Calculations on tetragonal barium calcium technetium oxide Ba$_{2}$CaTcO$_{6}$ [I4/m, No. 87] with PBEsol yield a lowest optical phonon at the zone centre (negative if imaginary) of -59.63 cm⁻¹.
Calculations on Mg2YSbO6 [R3] (+3.6% shear strain between [0001] and [1-100]) with r2SCAN yield a calculated smallest direct gap of 4.392 eV.
With PBEsol, we obtain for cubic beryllium zinc sulfide BeZn$_{3}$S$_{4}$ [P$\bar{4}$3m, No. 215] a bulk modulus of 83 GPa.
Calculations on monoclinic intermetallic Pd$_{3}$Co$_{2}$In$_{2}$ [C2/m, No. 12] (biaxially strained by +1.5% in the (100) plane) with PET-OMat-S (machine-learned potential) yield an energy relative to the unstrained cell of 2.165 meV/atom and a mean in-plane stress, positive in tension of 1.440 GPa.
With PBEsol, we obtain for orthorhombic magnesium vanadium oxide MgVO$_{3}$ [Cmcm, No. 63] (biaxially strained by -2% in the (010) plane) (remark: doubtful) an electron effective mass of 2.27 electron masses.
With r2SCAN, we obtain for monoclinic double perovskite Sr$_{2}$CrSbO$_{6}$ [C2/m, No. 12] (collinear up-up-down state) a magnetic moment of 0.10 μB per atom.
With PBEsol, we obtain for LaYO2Te [I4mm] a volume of 20.1 Å³ per atom.
Calculations on SrCaTe4 [P4/nbm] with HSE12s yield a calculated smallest direct gap of 1.669 eV and a median energy of the optical transitions of 4.233 eV.
With N12, we obtain for Pd4Ag3Al [I4/mmm] (on the lattice of Pd4Zn3Al) a density of states within about 0.2 eV of the Fermi level of 0.238 states/eV per atom.
With r2SCAN, we obtain for tetragonal intermetallic Sc$_{5}$Pt$_{4}$Li [P4/mmm, No. 123] a volume of 18.3 Å³ per atom.
Calculations on cubic C$_{4}$H$_{12}$Br$_{4}$FeAs [F$\bar{4}$3m, No. 216] (+1.5% shear deformation between [001] and [110]) with revPBE0 (remark: doubtful: the step to a band edge, which was taken from another method's bands, may not hold here) yield a calculated band gap of 3.99 eV.
Calculations on orthorhombic Ag$_{2}$SiO$_{3}$ [P2$_{1}$2$_{1}$2$_{1}$, No. 19] (+1.5% biaxial strain in (001), no Poisson relaxation) with r2SCAN yield a mean distance to the nearest neighbour of 1.834 Å, a shortest distance from Ag to its first shell of neighbours of 2.157 Å and a longest distance from Ag to its first shell of neighbours of 2.943 Å.
Calculations on orthorhombic intermetallic Ti$_{2}$Cu$_{3}$Ag$_{3}$ [Pmm2, No. 25] (+2.4% biaxial strain in (001), no Poisson relaxation) with EAM (force field) yield an energy relative to the unstrained cell of 13.98 meV/atom and a mean in-plane stress, positive in tension of 5.638 GPa.
With HSEsol, we obtain for D03-ordered Fe$_{3}$Al (uniaxially strained by +0.75% along [110]) a magnetic moment of 1.99 μB per atom. Experimentally, unstrained Fe3Al (Fm-3m) has a saturation moment per atom of 1.3 μB.
Calculations on rhombohedral Ga$_{2}$Al$_{2}$B$_{3}$Sb$_{7}$ [R3m, No. 160] with r2SCAN yield a formation energy of 0.17 eV per atom.
With SevenNet-0 (machine-learned potential), we obtain for PdCuAuIn [Pmmm] (at 1.5 GPa) a volume of 16.4 Å³ per atom.
Calculations on orthorhombic titanium aluminum silicide Ti$_{2}$AlSi$_{2}$ [Immm, No. 71] with r2SCAN+SOC yield a formation energy of -0.60 eV per atom.
Calculations on trigonal intermetallic PdNiIn$_{2}$Bi [P3m1, No. 156] with vdW-DF3-opt1 yield a calculated band gap of 0.00 eV.
Calculations on rhombohedral lithium scandium bismuth oxide LiSc$_{2}$BiO$_{6}$ [R3, No. 146] (biaxially strained by -2.25% in the (0001) plane) with AM05 (remark: doubtful) yield an electron effective mass of 1.33 electron masses.
Calculations on monoclinic C$_{6}$H$_{8}$N$_{2}$O$_{3}$ [C2/c, No. 15] (at p = 3 GPa) with r2SCAN+D3(BJ) yield a volume of 7.7 Å³ per atom. In the lab, C6H8N2O3 (C2/c) at ambient pressure shows a volume of 9.15 Å³/atom (120 K, diffraction).
Calculations on monoclinic BaSiP$_{2}$O$_{8}$ [C2/m, No. 12] (biaxially strained by -0.8% in the (001) plane) with MACE-MPA-0 (machine-learned potential) yield an energy relative to the unstrained cell of 1.328 meV/atom and a mean in-plane stress, positive in tension of -2.067 GPa.
Calculations on Cs2PtBi2 [Cmcm] with MACE-MPA-0 (machine-learned potential) (remark: without LO-TO splitting) yield a highest zone-center phonon of 154 cm⁻¹.
With r2SCAN+rVV10, we obtain for trigonal Ta$_{2}$Sn$_{3}$S$_{6}$Se$_{4}$ [P3m1, No. 156] (at p = 1 GPa) a volume of 22.2 Å³ per atom.
With PBEsol, we obtain for orthorhombic lithium bismuth selenide Li$_{3}$BiSe$_{4}$ [Cmmm, No. 65] a volume of 20.4 Å³ per atom.
Calculations on Al (at p = 5 GPa) with r2SCAN yield a density of 2.962 g/cm³, a mean distance to the nearest neighbour of 2.776 Å and a shortest distance from Al to another atom of 2.776 Å. As measured, Al (Fm-3m) at ambient pressure has a density of 2.7 g/cm³ (cast).
With rev-vdW-DF2, we obtain for ZrS2I2 [P-1] (+1.5% biaxial strain in the (001) plane) an energy relative to the unstrained cell of 2.436 meV/atom and a mean in-plane stress, positive in tension of 0.887 GPa.
Calculations on trigonal sodium beryllium lead phosphide Na$_{2}$BePbP$_{2}$ [P3m1, No. 156] with N12 yield a volume of 21.3 Å³ per atom.
With PBEsol, we obtain for cubic thallium manganese fluoride TlMnF$_{3}$ [Pm$\bar{3}$m, No. 221] (uniaxially strained by +2% along [001]) a density of 7.002 g/cm³, a mean distance to the nearest neighbour of 2.275 Å, a shortest distance from Tl to its first shell of neighbours of 2.957 Å, a longest distance from Tl to its first shell of neighbours of 2.996 Å and a mean transverse strain of -0.606 %. Experimentally, unstrained TlMnF3 (cubic perovskite, Pm-3m) has a density of 6.79 g/cm³.
With HSE06, we obtain for TiV3Si2C6 [P3m1] (remark: doubtful: it includes the strain energy of another functional's geometry) a formation energy of -0.04 eV per atom.
Calculations on orthorhombic lithium cobalt nitride LiCoN [Pmn2$_{1}$, No. 31] with SevenNet-0 (machine-learned potential) yield a volume of 9.6 Å³ per atom.
Calculations on FeSi2 [Cmce] (at 2 GPa) with OFR2 yield a calculated band gap of 0.86 eV. Experimentally, FeSi2 (Cmce) at ambient pressure has a band gap of 0.87 eV (direct, optical absorption).
Calculations on hexagonal Zr$_{3}$TiSb$_{2}$As$_{2}$ [P$\bar{6}$m2, No. 187] with PBEsol yield a volume of 20.9 Å³ per atom.